At the PBE level, B2 MoTa (+1.5% biaxial strain in the (111) plane, other dimensions held) (remark: without LO-TO splitting) shows a highest phonon wavenumber at q = 0 (without LO–TO splitting) of 211 cm-1. According to r2SCAN, tetragonal Al2As3Ga2P (#115) (remark: without LO-TO splitting) has a highest phonon wavenumber at q = 0 (without LO–TO splitting) of 427 cm-1. According to PBE, monoclinic AlNbO4 (#12) (remark: without LO-TO splitting) has a highest phonon wavenumber at q = 0 (without LO–TO splitting) of 902 cm-1. At the MACE-MPA-0 (machine-learned potential) level, monoclinic Co3Ge2PdSi2 (#6) (remark: without LO-TO splitting) shows a highest phonon wavenumber at q = 0 (without LO–TO splitting) of 346 cm-1. According to rigid-ion Morse (force field), cubic Cu2O (#224) (+3% uniaxial strain along [111]) (remark: without LO-TO splitting) has a highest phonon wavenumber at q = 0 (without LO–TO splitting) of 702 cm-1. As measured, unstrained Cu2O (cuprite, Pn-3m) has a highest zone-centre phonon of 605 cm⁻¹ (single crystal, infrared reflectance with Kramers-Kronig transformation). According to MACE-MPA-0 (machine-learned potential), orthorhombic PdPtSn2 (#31) (remark: without LO-TO splitting) has a highest phonon wavenumber at q = 0 (without LO–TO splitting) of 170 cm-1. At the PET-OMAD-S (machine-learned potential) level, tetragonal CaGa2Zn2 (#129) (remark: without LO-TO splitting) shows a highest phonon wavenumber at q = 0 (without LO–TO splitting) of 233 cm-1. According to PBEsol, trigonal CNNbV (#156) (remark: without LO-TO splitting) has a highest phonon wavenumber at q = 0 (without LO–TO splitting) of 740 cm-1. At the PBEsol level, PbZnSe2 (P63mc) (remark: without LO-TO splitting) shows a highest phonon wavenumber at q = 0 (without LO–TO splitting) of 210 cm-1. At the PBE+D3(BJ) level, rock-salt LiCl (Fm-3m) (-1% biaxial strain in the (001) plane) (remark: without LO-TO splitting) shows a highest phonon wavenumber at q = 0 (without LO–TO splitting) of 250 cm-1. In experiments on LiCl (Fm-3m), the highest zone-centre phonon is 201 cm⁻¹ (film, far-infrared transmission). At the PET-OMat-S (machine-learned potential) level, hexagonal HfN2V (#187) (remark: without LO-TO splitting) shows a highest phonon wavenumber at q = 0 (without LO–TO splitting) of 664 cm-1. At the PBEsol level, 2H-CuO2Sc (-1.2% biaxial strain in the (10-10) plane) (remark: without LO-TO splitting) shows a highest phonon wavenumber at q = 0 (without LO–TO splitting) of 766 cm-1. According to PET-OMAD-S (machine-learned potential), orthorhombic GeSSeSn (#25) (remark: without LO-TO splitting) has a highest phonon wavenumber at q = 0 (without LO–TO splitting) of 222 cm-1. According to SevenNet-0 (machine-learned potential), orthorhombic CoNiTiY (#26) (remark: without LO-TO splitting) has a highest phonon wavenumber at q = 0 (without LO–TO splitting) of 236 cm-1. At the r2SCAN level, VSiC2 (P63mc) (remark: without LO-TO splitting) shows a highest phonon wavenumber at q = 0 (without LO–TO splitting) of 772 cm-1. At the PBEsol level, rock-salt GaP (Fm-3m) (remark: without LO-TO splitting) shows a highest phonon wavenumber at q = 0 (without LO–TO splitting) of 165 cm-1. Measurements on GaP (F-43m) find a highest zone-centre phonon of 364.2 cm⁻¹ (far-infrared ellipsometry). At the PBE level, 6H-SiC (P63mc) (+1.5% biaxial strain in the (0001) plane) (remark: without LO-TO splitting) shows a highest phonon wavenumber at q = 0 (without LO–TO splitting) of 905 cm-1. As measured, unstrained SiC (3-layer polytype, F-43m) has a highest zone-centre phonon of 795 cm⁻¹ (Raman). According to SevenNet-l3i5 (machine-learned potential), Ta2MoOs (Fm-3m) (-1.5% biaxial strain in the (001) plane) (remark: without LO-TO splitting) has a highest phonon wavenumber at q = 0 (without LO–TO splitting) of 149 cm-1. At the r2SCAN level, LiIrZn2 (Fm-3m) (remark: without LO-TO splitting) shows a highest phonon wavenumber at q = 0 (without LO–TO splitting) of 384 cm-1. According to PET-OMAD-S (machine-learned potential), tetragonal ordered Ta0.5Nb0.5Ru (#123) (remark: without LO-TO splitting) has a highest phonon wavenumber at q = 0 (without LO–TO splitting) of 215 cm-1. At the MACE-MPA-0 (machine-learned potential) level, cubic AlMo2Nb (#225) (remark: without LO-TO splitting) shows a highest phonon wavenumber at q = 0 (without LO–TO splitting) of 246 cm-1. At the MACE-MPA-0 (machine-learned potential) level, Cs2AuInCl6 (Pmn21) (remark: without LO-TO splitting) shows a highest phonon wavenumber at q = 0 (without LO–TO splitting) of 304 cm-1. According to PET-OMat-S (machine-learned potential), hexagonal ordered Si0.5Ge0.5 (#194) (+1.2% uniaxial strain along [11-20]) (remark: without LO-TO splitting) has a highest phonon wavenumber at q = 0 (without LO–TO splitting) of 459 cm-1. In experiments on Si0.5Ge0.5 (diamond-type random alloy, Fd-3m), the highest zone-centre phonon is 490 cm⁻¹ (film, 300 K, Raman scattering). At the PBEsol level, β-N4Si3 (+1.5% biaxial strain in the (11-20) plane) (remark: without LO-TO splitting) shows a highest phonon wavenumber at q = 0 (without LO–TO splitting) of 1016 cm-1. Experiment gives unstrained N4Si3 (P63/m) a highest zone-centre phonon of 1047 cm⁻¹ (Raman). According to PBE, cubic OsSi (#221) (remark: without LO-TO splitting) has a highest phonon wavenumber at q = 0 (without LO–TO splitting) of 232 cm-1. At the MACE-MPA-0 (machine-learned potential) level, rhombohedral ordered In0.2Ga0.8As (#160) (remark: without LO-TO splitting) shows a highest phonon wavenumber at q = 0 (without LO–TO splitting) of 250 cm-1. At the rev-vdW-DF2 level, a sheet of Mo2SSe3 (+4% uniaxial strain along a shortest lattice vector) (remark: without LO-TO splitting) shows a highest phonon wavenumber at q = 0 (without LO–TO splitting) of 400 cm-1. At the PBEsol level, 3R-CaSi2 (R-3m) (remark: without LO-TO splitting) shows a highest phonon wavenumber at q = 0 (without LO–TO splitting) of 419 cm-1. In experiments on CaSi2 (layered Zintl phase, R-3m), the highest zone-centre phonon is 415 cm⁻¹ (powder, Raman spectroscopy). According to SevenNet-0 (machine-learned potential), cubic CdNV3 (#221) (remark: without LO-TO splitting) has a highest phonon wavenumber at q = 0 (without LO–TO splitting) of 554 cm-1. According to SevenNet-0 (machine-learned potential), InBNSb (R3m) (remark: doubtful: it relaxed to a cell whose proportions differ from the given one's by over 8%; without LO-TO splitting) has a highest phonon wavenumber at q = 0 (without LO–TO splitting) of 1019 cm-1. According to PET-OMat-S (machine-learned potential), CuHfTiBi3 (Pmm2) (remark: without LO-TO splitting) has a highest phonon wavenumber at q = 0 (without LO–TO splitting) of 193 cm-1. At the SevenNet-0 (machine-learned potential) level, tetragonal LaNaO6Zr2 (#121) (remark: without LO-TO splitting) shows a highest phonon wavenumber at q = 0 (without LO–TO splitting) of 772 cm-1.